First-principles data

| compound | symmetry | case | method | remark | result | experiment |
|---|---|---|---|---|---|---|
| monoclinic ordered PbS0.2Se0.8 | C2/m | (001) plane strained biaxially by +2% | MS0 | - | computed band gap 0.38 eV | - |
| orthorhombic V6Cr5Zn intermetallic | Immm | - | GGA-PBEsol | without LO-TO splitting | top optical phonon 334 cm-1 | - |
| Ag2Sc2Te3Se | Pc | - | DFT-LDA | - | hole mass (harmonic mean over directions) 1.130 m_e | - |
| In2AgSb | Amm2 | - | GGA-PBEsol | - | energy of formation 0.07 eV/atom | - |
| tetragonal sodium hexafluoroaluminate | I4/mmm | - | GGA-PBEsol | - | volume 14.4 Å³/atom | Na3AlF6 (P21/c): volume = 11.72 Å³/atom (diffraction) |
| tetragonal Ba3GeHfO7 | I4mm | - | SCAN | - | hole mass (harmonic mean over directions) 5.550 m_e | - |
| triclinic ordered Hf2Ta0.5Nb0.5Se3Te3 | P1 | - | r2SCAN+rVV10 | - | density of states within about 0.4 eV of the Fermi level 0.390 states/eV per atom | - |
| tetragonal thallium sodium silver oxide TlNa2AgO2 | I4/mmm | - | HSE | - | computed band gap 0.00 eV | - |
| Li6PO5I | F-43m | +2% biaxial strain in the (001) plane | HSE | - | computed band gap 6.71 eV | - |
| rhombohedral chromium selenide Cr3Se4 | R-3 | - | MACE-MPA-0 (machine-learned potential) | - | bulk modulus 21 GPa | - |
| MoW3Rh8 | P-1 | - | GGA-PBEsol | - | volume 14.0 Å³/atom | - |
| rhombohedral copper(I) hexafluoroantimonate | R-3 | - | HSE | - | net moment 0.00 μB/atom | - |
| monoclinic STeW | P2/m | - | r²SCAN | - | density of states within about 0.2 eV of the Fermi level 0.337 states/eV per atom | - |
| hexagonal MgPbSSe | P-6m2 | ε_biax = +1.6% in the (0001) plane, all other strains zero | GW (G0W0 from PBE) | - | computed band gap 1.16 eV | - |
| cubic Co7In intermetallic | Fm-3m | - | r²SCAN | - | largest spin moment on one atom 1.903 μB | - |
| hexagonal FeCoGa intermetallic | P63/mmc | - | r²SCAN | - | computed band gap 0.00 eV | - |
| orthorhombic C6H18AlCl3N2 | Pnma | +1% uniaxial strain parallel to [100] | HSE06+D3 | - | computed band gap 7.36 eV | - |
| monoclinic lithium orthoniobate | P2/c | - | HSE | - | mean electron mass 1.54 m_e | - |
| W4Mo3 | I4/mmm | +1% uniaxial strain along [110] | r²SCAN | doubtful | density of states within about 0.2 eV of the Fermi level 0.442 states/eV per atom | - |
| monoclinic indium gallium aluminum antimonide InGaAlSb3 | Cm | +3% uniaxial strain parallel to [001] | GGA-PBEsol | - | energy relative to the unstrained cell 4.332 meV/atom; uniaxial stress, positive in tension 1.556 GPa | - |
| monoclinic calcium phosphide CaP4 | P21/c | - | PET-OMAD-S+D3(BJ) (machine-learned potential) | - | bulk modulus 53 GPa | - |
| monoclinic C9H14F6N2O4 | P21 | - | SevenNet-0+D3(BJ) (machine-learned potential) | without LO-TO splitting | top optical phonon 3042 cm-1 | - |
| Fe4Co3Ni | I4/mmm | on the lattice of Fe4Ir3Ni | r²SCAN | - | density of states within about 0.2 eV of the Fermi level 0.976 states/eV per atom; spin polarisation near the Fermi level -72.41 %; largest spin moment on one atom 2.984 μB | - |
| trigonal CF2N2Sr2 | P-3m1 | - | GGA-PBEsol | - | volume 16.5 Å³/atom | - |
| tetragonal O2Rb5RhSe | P4/mmm | - | r²SCAN | - | elastic constant C44 8.12 GPa; largest spin moment on one atom 1.399 μB; Poisson's ratio (Hill average) 0.298; longitudinal speed of sound in a polycrystal 3.198 km/s; transverse speed of sound in a polycrystal 1.715 km/s; elastic Debye temperature 178.9 K | - |
| La2AgPtGa4Al8 | I4/mmm | - | GGA-PBEsol | without LO-TO splitting | top optical phonon 355 cm-1 | - |
| hexagonal antimony pentachloride | P63/mmc | - | PBE0 | - | computed smallest direct gap 3.907 eV | - |
| rhombohedral AlB4N2P3 | R3m | - | vdW-DF | - | density of states within about 0.2 eV of the Fermi level 0.124 states/eV per atom | - |
| trigonal Fe7SnAl4 intermetallic | P-3m1 | constrained to the Fe7GaAl4 lattice | HSE | - | density of states within about 0.4 eV of the Fermi level 0.289 states/eV per atom; spin polarisation near the Fermi level -40.25 %; largest spin moment on one atom 2.977 μB | - |
| CaTiCl6 | R-3 | - | LC-ωPBE | - | computed band gap 8.55 eV | - |
| PdFe | C2/m | - | GGA-PBEsol | - | density of states within about 0.2 eV of the Fermi level 0.672 states/eV per atom; mean Fermi velocity 3.772 10⁵ m/s; spin polarisation near the Fermi level -59.56 %; largest spin moment on one atom 2.855 μB | PdFe (P4/mmm): ordered moment = 2.9 μB (for Fe, neutron diffraction) |
| hexagonal AsC2SbSc4 | P-6m2 | (11-20) plane strained biaxially by -0.5% | GGA-PBEsol | - | volume 16.6 Å³/atom | - |